compound; symmetry; system; experimental value; theory; remark; result
Sn2Si4CGe5; P1, No. 1; sheared by +4.5% between the [001] and [010] axes; -; r2SCAN; -; "mean distance to the nearest neighbour 2.267 Å; shortest distance from Sn to its first shell of neighbours 2.336 Å; longest distance from Sn to its first shell of neighbours 2.570 Å"
magnesium zinc selenide MgZn2Se3; Imm2, No. 44; +1.5% strain applied along the [001] axis; -; r2SCAN; -; "lattice constant a 4.041 Å; lattice constant b 12.14 Å; lattice constant c 5.855 Å; density 4.531 g/cm³; mean distance to the nearest neighbour 2.474 Å; shortest distance from Se to its first shell of neighbours 2.459 Å"
LaY; R-3m; -; -; PET-OMat-S (machine-learned potential); -; lowest optical phonon at the zone centre (negative if imaginary) 60.33 cm⁻¹
InAlPAs; Pmm2; -; -; PBE0@PBE; -; calculated smallest direct gap 2.259 eV
Au-Cu-Sn compound AuCuSn2; P-3m1, No. 164; -3% strain applied along the [0001] axis; -; LDA; -; volume 19.5 Å³ per atom
Ir-Pt compound IrPt; Pm-3m, No. 221; -; -; PBEsol; -; formation energy 0.42 eV per atom
Li16TaNbP8O; R3, No. 146; (0001) biaxial strain, ε = +1%; -; PBEsol; -; electron effective mass 0.63 electron masses
PbBrI; -; ultrathin sheet; -; HSE06@PBE; doubtful; electron affinity 3.77 eV
cubic WO3; -; (001) biaxial strain, ε = -0.75%; -; PET-OMat-S (machine-learned potential); without LO-TO splitting; highest zone-center phonon 674 cm⁻¹
zinc blende CdS; F-43m, No. 216; -; volume 24.81 Å³/atom (diffraction); PBEsol; -; volume 24.7 Å³ per atom
Pb8S6SeTe; R-3m, No. 166; -0.5% strain applied along the [0001] axis; -; SCAN; -; "energy relative to the unstrained cell 0.113 meV/atom; uniaxial stress, positive in tension -0.259 GPa"
Si3GeO8; C2, No. 5; -; -; PBEsol; -; "lowest optical phonon at the zone centre (negative if imaginary) 52.59 cm⁻¹; mean electronic relative permittivity 2.412; long-wavelength refractive index (mean over directions) 1.553"
Sn3Ge4SeTe6; Cm, No. 8; (001) biaxial strain, ε = -3%; -; LDA; doubtful: the gap is so narrow that the bands may be crossed or inverted; calculated band gap 0.03 eV
SbVS4; P3m1; -2% biaxial strain in the (0001) plane; -; vdW-DF-cx; -; magnetic moment 0.17 μB per atom
beryllium cadmium mercury sulfide BeCd2HgS4; Pm, No. 6; -; -; HSE06@PBE; -; calculated band gap 1.88 eV
manganese iron cobalt germanide MnFe2CoGe2; P3m1, No. 156; -; -; PBEsol; -; "density of states within about 0.2 eV of the Fermi level 0.627 states/eV per atom; spin polarisation near the Fermi level 70.27 %; largest spin moment on one atom 2.764 μB"